Calculated properties

Within PBEsol, beta-tin silicon is found to have a lattice constant a of 4.781 Å, a lattice constant c of 2.634 Å, a crystal density of 3.098 g/cm^3, a ⟨dNN⟩ of 2.480 Å and a mean Si–neighbor distance (6 nearest neighbors) of 2.531 Å. In the lab, Si (diamond, Fd-3m) shows a density of 2.329 g/cm³ (300 K).

Within PBEsol, rock-salt SrSe (space group Fm-3m) is found to have a lattice constant a of 6.195 Å, a crystal density of 4.653 g/cm^3, a ⟨dNN⟩ of 3.098 Å, a minimum first-shell coordination distance d_min of Se of 3.098 Å and a longest center-to-vertex distance in the Se coordination polyhedron of 3.098 Å. When it is measured, a = 6.24 Å (NaCl type) and the density is 4.54 g/cm³.

CdI2-type palladium ditelluride ([11-20] axis strained uniaxially by -3%) was studied in PBEsol, where its lattice constant a equals 4.042 Å, its lattice constant c equals 5.137 Å, its crystal density equals 8.437 g/cm^3, its ⟨dNN⟩ equals 2.691 Å, its minimum first-shell coordination distance d_min of Te equals 2.691 Å and its longest center-to-vertex distance in the Te coordination polyhedron equals 2.691 Å. In the lab, unstrained PdTe2 (Cd(OH)2 (C6) type, P-3m1) shows a density of 8.3 g/cm³ (single crystal, X-ray density). In the lab, unstrained PdTe2 (Cd(OH)2 type, P-3m1) shows a = 4.037, c = 5.126 Å (293 K, X-ray powder diffraction).

Within PBEsol, hcp cadmium (P = 2 GPa) is found to have a lattice constant a of 2.985 Å, a lattice constant c of 5.226 Å, a crystal density of 9.257 g/cm^3, a ⟨dNN⟩ of 2.985 Å, a minimum first-shell coordination distance d_min of Cd of 2.985 Å and a longest center-to-vertex distance in the Cd coordination polyhedron of 3.130 Å. In the lab, Cd (distorted hcp, P63/mmc) at ambient pressure shows a density of 8.64 g/cm³. In the lab, Cd (hexagonal, P63/mmc) at ambient pressure shows a = 2.98, c = 5.62 Å.

Within PBEsol, tetragonal Al1 Ga1 P2 (space group P-4m2, tetragonal) (+3.6% (110) biaxial strain) is found to have a lattice constant a of 3.859 Å, a lattice constant c of 5.643 Å, a crystal density of 3.143 g/cm^3, a ⟨dNN⟩ of 2.390 Å, a minimum first-shell coordination distance d_min of P of 2.389 Å and a longest center-to-vertex distance in the P coordination polyhedron of 2.391 Å.

Within PBEsol, tetragonal rutile tin dioxide (P = 6 GPa) is found to have a lattice constant a of 4.717 Å, a lattice constant c of 3.204 Å, a crystal density of 7.021 g/cm^3, a ⟨dNN⟩ of 2.041 Å, a minimum first-shell coordination distance d_min of O of 2.041 Å and a longest center-to-vertex distance in the O coordination polyhedron of 2.060 Å. When SnO2 (cassiterite (rutile type), P42/mnm) at ambient pressure is measured, the density is 6.8 g/cm³. When SnO2 (rutile, P42/mnm) at ambient pressure is measured, a = 4.737, c = 3.186 Å (298 K).

monoclinic Al1 As1 Ga2 P2 (space group Cm, monoclinic) was studied in PBEsol, where its lattice constant a equals 12.95 Å, its unit cell dimension b equals 3.906 Å, its lattice constant c equals 5.519 Å, its crystal density equals 3.989 g/cm^3, its ⟨dNN⟩ equals 2.372 Å and its angle between the a and c axes of the conventional cell equals 115.2 °.

rhombohedral BaTiO3 (space group R3m) (at 2.5 GPa) was studied in PBEsol, where its lattice constant a equals 5.603 Å, its lattice constant c equals 6.875 Å, its crystal density equals 6.216 g/cm^3, its ⟨dNN⟩ equals 2.069 Å, its minimum first-shell coordination distance d_min of Ti equals 1.898 Å and its longest center-to-vertex distance in the Ti coordination polyhedron equals 2.071 Å. In experiments on BaTiO3 (P4mm) at ambient pressure, the density is 6.02 g/cm³ (300 K). In experiments on BaTiO3 (R3m) at ambient pressure, a = 5.654, c = 6.954 Å (diffraction).